Q: What does r2SCAN+rVV10 give for ZnCdTeS in R3m, rhombohedral?
A: The bulk modulus K is 57 GPa.

Q: What does DFT-r2SCAN give for IrY3O7 in Cmcm, orthorhombic?
A: The bulk modulus K is 177 GPa.

Task: estimate the DFT-r2SCAN result for chalcopyrite SnZnP2 in I-42d, tetragonal.
Answer: bulk modulus K 74 GPa
As measured, SnZnP2 (I-42d) has a bulk modulus of 69.4 GPa (chalcopyrite, 298 K).

Task: estimate the DFT-r2SCAN result for SrAl2SiO3N2 in P212121.
Answer: bulk modulus K 126 GPa

Task: estimate the DFT-r2SCAN result for SnTiSi in C2/c, monoclinic.
Answer: bulk modulus K 71 GPa

Q: What does r2SCAN+U give for TiCrPdO6 in P42nm, tetragonal?
A: The bulk modulus K is 234 GPa.

Task: estimate the DFT-r2SCAN result for Mg2Cu3BiO6 in R-3c, rhombohedral.
Answer: bulk modulus K 115 GPa

Q: What does DFT-r2SCAN give for SnHgCu2S4 in I-42m, tetragonal?
A: The bulk modulus K is 71 GPa.

Task: estimate the r2SCAN+rVV10 result for Au5Pd7 in C2/m, monoclinic.
Answer: bulk modulus K 183 GPa

Task: estimate the DFT-r2SCAN result for Fe2P-type Mn2P in P-62m.
Answer: bulk modulus K 111 GPa

Q: What does DFT-r2SCAN give for GeNb3S6 in P63/mcm, hexagonal?
A: The bulk modulus K is 69 GPa.

Q: What does r2SCAN+rVV10 give for ZnCu2GeTe2S2 in C2, monoclinic?
A: The bulk modulus K is 70 GPa.

Q: What does r2SCAN+rVV10 give for Ga2Mg2TeS4 in P-3m1, trigonal?
A: The bulk modulus K is 44 GPa.

Q: What does r2SCAN+rVV10 give for BiTeSe in C2/m?
A: The bulk modulus K is 30 GPa.

Q: What does DFT-r2SCAN give for SnPd2Li in Fm-3m, cubic?
A: The bulk modulus K is 120 GPa.

Q: What does r2SCAN+rVV10 give for Cd2GeS4 in I-42m, tetragonal?
A: The bulk modulus K is 36 GPa.

Task: estimate the r2SCAN+rVV10 result for LiSrSb in Pnma.
Answer: bulk modulus K 37 GPa

Q: What does DFT-r2SCAN give for ZnCdGe2As4 in I-4, tetragonal?
A: The bulk modulus K is 65 GPa.

Q: What does DFT-r2SCAN give for La2Te in I4/mmm, tetragonal?
A: The bulk modulus K is 55 GPa.

Q: What does DFT-PBEsol give for rutile-type RuO2?
A: The bulk modulus K is 284 GPa.
In experiments on it, the bulk modulus is 270 GPa.

Q: What does DFT-r2SCAN give for Hf4C3 in C2/m, monoclinic?
A: The bulk modulus K is 199 GPa.

Task: estimate the DFT-r2SCAN result for TiSb2 in I4/mcm, tetragonal.
Answer: bulk modulus K 94 GPa
In experiments on it, the bulk modulus is 91 GPa (CuAl2-type, resonant ultrasound spectroscopy).

Task: estimate the DFT-PBEsol result for Ti2ScO5 in C2/c, monoclinic.
Answer: bulk modulus K 194 GPa

Q: What does r2SCAN+U give for LaCrTeO6 in P-31c?
A: The bulk modulus K is 147 GPa.